Computed values

crystal, symmetry, case, experiment, functional, remark, result
Li5HF4, R-3m, "Cl substituting for F (ClF) (site 1 of 2), 1 in 16", -, B1WC, -, computed max. energy gap near E_F 6.216 eV; computed energy of the lowest unoccupied state relative to the highest occupied state 6.216 eV
CuGa4AlTe8, P-42m, "neutral native Te interstitial (Te(i)), 28-atom cell", -, HSE06, -, computed max. energy gap near E_F 0.463 eV; computed energy of the lowest unoccupied state relative to the highest occupied state 0.463 eV
K2SnSeTe, P-1, "neutral K vacancy (VK) (6-fold site), 30-atom cell", -, HSE06, -, computed max. energy gap near E_F 1.242 eV; computed energy of the lowest unoccupied state relative to the highest occupied state 0.000 eV
Cd3ZnSe2Te2, Pm, -, -, SOGGA, -, computed max. energy gap near E_F 0.404 eV; computed energy of the lowest unoccupied state relative to the highest occupied state 0.404 eV
wurtzite InAs, P63mc, "Al substituting for In, 25% Al", "InAs (wurtzite, P63mc): band gap = 0.44 eV (nanostructure, 300 K, polarized photocurrent spectroscopy)", r2SCAN, -, computed max. energy gap near E_F 0.550 eV; computed energy of the lowest unoccupied state relative to the highest occupied state 0.550 eV
Cs2PdH2, I4/mmm, "neutral H vacancy (VH), 25-atom cell", -, HSE06, -, computed max. energy gap near E_F 0.980 eV; computed energy of the lowest unoccupied state relative to the highest occupied state 0.980 eV; total magnetic moment per cell 1 μ_B; max. atomic spin moment m_s 0.047 μ_B
Mg2MnI6, -, "neutral Mn vacancy (VMn) in a sheet, 36-atom cell", -, vdW-DF-C09, -, computed max. energy gap near E_F 1.361 eV; computed energy of the lowest unoccupied state relative to the highest occupied state 0.000 eV
Ga3AlN3P, Pm, "Si substituting for Ga (SiGa) (site 1 of 3), 1 in 12", -, r²SCAN+D3(BJ)-ATM, -, computed max. energy gap near E_F 0.294 eV; computed energy of the lowest unoccupied state relative to the highest occupied state 0.000 eV
CdZn5S5Te, P3m1, "neutral S vacancy (VS) (site 5 of 5), 36-atom cell", -, HSE06, -, computed max. energy gap near E_F 1.126 eV; computed energy of the lowest unoccupied state relative to the highest occupied state 1.126 eV
ZB InP, -, "Mo substituting for In (MoIn), 1 in 16", "undoped InP (zinc blende, F-43m): band gap = 1.34 eV (300 K)", r2SCAN, "doubtful: the run may have ended in a false, metastable or unconverged electronic or spin state", computed max. energy gap near E_F 0.480 eV; computed energy of the lowest unoccupied state relative to the highest occupied state 0.000 eV
beta-GaSe, P63/mmc, "Ti substituting for Ga, 1 in 16", undoped GaSe (P63/mmc): band gap = 2.0 eV, DD-PBE0, doubtful, computed max. energy gap near E_F 0.476 eV
Ba6S5Te, C2/m, "Bi substituting for Te (BiTe), 1 in 4", -, HSE06, -, computed max. energy gap near E_F 0.977 eV; computed energy of the lowest unoccupied state relative to the highest occupied state 0.962 eV; total magnetic moment per cell 1 μ_B